Calculated properties

AlPt7 in Fm-3m / DFT-PBEsol / volume per atom: 14.8 Å^3/atom
ilmenite LiNbO3 / TM / volume per atom: 11.0 Å^3/atom; vs experimental value: volume = 11.26 Å³/atom (diffraction)
CdHg2S4Zn in I-4 / Stillinger-Weber (force field) / volume per atom: 23.7 Å^3/atom
Ge2N8SiSn3 in R3m / DFT (LDA) / volume per atom: 11.0 Å^3/atom
AlGa3Se8 in P1 / PET-OMat-S+D3(BJ) (machine-learned potential) / volume per atom: 24.9 Å^3/atom
AlGa3O4 in P1 / vdW-DF2 / volume per atom: 16.5 Å^3/atom
AlBi3Ga3P in Pmm2 / BEEF-vdW / volume per atom: 30.4 Å^3/atom
S5SeTi2Zr in P3m1 / SCAN+rVV10 / volume per atom: 21.0 Å^3/atom
Ga3B4P7 in I-4m2, at 1.5 GPa / DFT-r2SCAN / volume per atom: 14.9 Å^3/atom
AlBN2 in Pmc2_1, +1% equibiaxial strain in (001) / DFT-PBEsol / volume per atom: 8.2 Å^3/atom
F6GeKLi in P312 / PBEsol+D3(BJ) / volume per atom: 14.1 Å^3/atom
ZrMo3S5Te3 in P3m1 / rVV10 / volume per atom: 22.0 Å^3/atom
Ga3In2P4Sb in R3m / PBE0 / volume per atom: 24.1 Å^3/atom
Al3Hf2MnTi in P6mm / r2SCAN+rVV10 (remark: doubtful) / volume per atom: 17.1 Å^3/atom
pyrite-type MgO2, +3% axial strain in the [001] direction / DFT-HSE06 / volume per atom: 9.6 Å^3/atom
Cu6In2N in Fm-3m / DFT-HSE06 / volume per atom: 13.6 Å^3/atom
CMgN2 in R-3m / PET-OMat-S (machine-learned potential) / volume per atom: 11.2 Å^3/atom
AsGa4N2P in P3m1 / DFT-PBEsol / volume per atom: 16.0 Å^3/atom
F3O4PSn3 in R3 / DFT-r2SCAN / volume per atom: 17.4 Å^3/atom; vs experimental value: volume = 17.34 Å³/atom (diffraction)
Bi2OS2 in Ibam / PET-OMAD-S+D3(BJ) (machine-learned potential) / volume per atom: 20.4 Å^3/atom
C3VW2 in Cm / PET-OMat-S (machine-learned potential) / volume per atom: 10.1 Å^3/atom
zinc-blende SiGe in F-43m, -0.5% uniaxial strain along [110] / MS0 / volume per atom: 21.2 Å^3/atom
InMg3Pt2 in Pn-3m / MS-PBEl / volume per atom: 20.8 Å^3/atom
AlGaTi10 in C2/m / PET-OMat-S (machine-learned potential) / volume per atom: 16.9 Å^3/atom